trigonal SnPt4S3Se7 (space group P3m1, no. 156), biaxially strained by -1.5% in the (0001) plane
functional: r²SCAN+D3(BJ)
V/N: 21.1 Å^3/atom

trigonal MgDy2S3 (space group P-3m1, no. 164)
functional: DFT-PBEsol
V/N: 19.7 Å^3/atom

trigonal SnTaMoS6 (space group P3m1, no. 156), 4.5 GPa
functional: r²SCAN+rVV10
V/N: 18.5 Å^3/atom

C16H8N2 (space group P-1)
functional: PET-OMat-S+D3(BJ) (machine-learned potential)
V/N: 10.0 Å^3/atom
experiment: volume = 10.38 Å³/atom (103 K, diffraction)

trigonal Ag3Ga2 (space group P-3m1, no. 164)
functional: DFT-r2SCAN
V/N: 18.8 Å^3/atom

cubic Mo2IrNiSi2 (space group F-43m, no. 216), 2 GPa
functional: PET-OMat-S (machine-learned potential)
V/N: 15.5 Å^3/atom

tetragonal Y4FeZn3 (space group P4/mmm, no. 123)
functional: HSEsol
remark: doubtful: the cell isn't fully relaxed
V/N: 22.3 Å^3/atom

trigonal NaZr2Cl6 (space group P-31m, no. 162)
functional: DFT-r2SCAN
V/N: 24.8 Å^3/atom